According to PET-OMat-S (machine-learned potential), the barium palladium rhodium germanide BaPdRhGe$_{2}$ (F222, No. 22) (under 1 GPa pressure) (remark: doubtful: it relaxed to a cell whose proportions differ from the given one's by over 8%) has a mean atomic volume of 22 Å³/atom.

According to r²SCAN+D3(BJ)-ATM, C$_{14}$H$_{20}$CuF$_{12}$N$_{2}$O$_{2}$ (P2/c, No. 13) has a mean atomic volume of 10 Å³/atom. Measurements on it find a volume of 10.31 Å³/atom (295 K, diffraction).

At the PBEsol level, the gallium scandium oxide GaScO$_{3}$ (Cmcm, No. 63) shows a mean atomic volume of 10 Å³/atom.

According to PBEsol, rock salt germanium(II) telluride has a mean atomic volume of 26 Å³/atom. When it is measured, the volume is 27.16 Å³/atom (diffraction).

According to LAK, intermetallic MgPt$_{2}$Al (P4/mmm, No. 123) has a mean atomic volume of 15 Å³/atom.

According to optPBE-vdW, ordered Mg$_{0.25}$Cd$_{0.75}$Te (P2$_{1}$/m, No. 11) has a mean atomic volume of 29 Å³/atom.

According to SG4, LiZrNiIn (P4222) has a mean atomic volume of 16 Å³/atom.

At the EAM (force field) level, intermetallic AlW$_{3}$ (Immm, No. 71) shows a mean atomic volume of 17 Å³/atom.

At the MS1 level, the barium strontium bismuth oxide BaSrBi$_{2}$O$_{6}$ (Cm, No. 8) shows a mean atomic volume of 16 Å³/atom.

At the rev-vdW-DF2 level, S$_{2}$Se$_{4}$TaW$_{2}$ (P3m1, No. 156) shows a mean atomic volume of 20 Å³/atom.

At the r²SCAN level, the magnesium aluminum selenide MgAl$_{2}$Se$_{4}$ (P$\bar{4}$2m, No. 111) (ordered P222 structure) shows a mean atomic volume of 25 Å³/atom.

At the r²SCAN level, intermetallic Pd$_{8}$CuNiIn$_{6}$ (I4/mmm, No. 139) shows a mean atomic volume of 16 Å³/atom.

At the PBEsol level, MoRuAl (P-6m2) shows a mean atomic volume of 14 Å³/atom.

At the SevenNet-l3i5 (machine-learned potential) level, Pt2Co7Ni (P3m1) (at 20 GPa) shows a mean atomic volume of 11 Å³/atom.

At the MACE-MPA-0 (machine-learned potential) level, Mg5Y (P6/mmm) shows a mean atomic volume of 25 Å³/atom.

According to r²SCAN+SOC, the potassium tantalum aluminum oxide K$_{2}$TaAlO$_{6}$ (Fm$\bar{3}$m, No. 225) has a mean atomic volume of 12 Å³/atom.